Calculated properties

Ni2Te (P-3m1)
functional: r2SCAN+rVV10
principal EFG component Vzz at the Te site: -4.30 ×10²¹ V/m²
asymmetry parameter η of the Te EFG tensor: 0.00

K3WN3 (Cmcm)
functional: r2SCAN + spin-orbit coupling
valence-band spin splitting: 0.00 meV
spin-splitting parameter α of the valence band: 0.00 eV Å
spin splitting of the conduction band: 0.00 meV
k-linear conduction-band spin-splitting coefficient: 0.00 eV Å

Co2NiIr (I-4m2)
functional: r²SCAN
interband ε2 at 3 eV: 20
interband ε2 at 5 eV: 6.0

Ti5CoZn4 (P4/mmm)
functional: r²SCAN
plasma energy: 2.90 eV
root-mean-square Fermi velocity: 3.38 ×10⁵ m/s
product of electrical resistivity ρ and carrier mean free path λ: 22.2 ×10⁻¹⁶ Ω m²
minimum unscreened plasma frequency: 1.42 eV
plasma frequency along the direction where it is highest: 3.41 eV
resistivity scaling figure of merit ρλ for the best axis: 16.2 ×10⁻¹⁶ Ω m²

Y2AuSb4 (P-4m2)
functional: r2SCAN+rVV10
Bader volume averaged over Y sites: 16.4 Å3
Bader volume averaged over Au sites: 25.8 Å3
Bader volume averaged over Sb sites: 31.2 Å3

MgCuSn (P-62m)
functional: r²SCAN
atomic volume: 19 Å³/atom
measured: MgCuSn (F-43m): volume 20.09 Å³/atom (diffraction)

Sr3LaV4O12 (I4/m)
functional: r2SCAN+U
per-atom electron population of the occupied La(5d) states: 1.1
La 5d-band center vs. EF (occupied states): -4.96 eV
per-atom electron population of the occupied La(4f) states: 0.2
La 4f-band center vs. EF (occupied states): -3.75 eV
per-atom electron population of the occupied V(3d) states: 3.0
V 3d-band center vs. EF (occupied states): -4.18 eV

K2Pa2Te5 (Cmce)
functional: r2SCAN+rVV10
distance to the convex hull: 2 meV per atom
cohesion energy: 4.32 eV per atom
volumetric mass density: 6.41 g/cm^3
DFT+SOC formation energy: -1.195 eV per atom

ScZrCo2 (P4/mmm)
functional: r²SCAN
atomic volume: 16 Å³/atom

Sr3PtIn3Ge2 (P-62m)
functional: r²SCAN
DOS at the Fermi level: 0.34 per eV per atom

CaIrAl6 (P4/mmm)
functional: r²SCAN
Re(ε) at 633 nm: -0.26
dielectric loss factor ε″ at 633 nm wavelength: 11

Ba2LaIn2Sb4 (C2/m), Mössbauer signal from 121Sb nuclei
functional: r2SCAN+rVV10
average isomer shift relative to InSb: 0.23 mm/s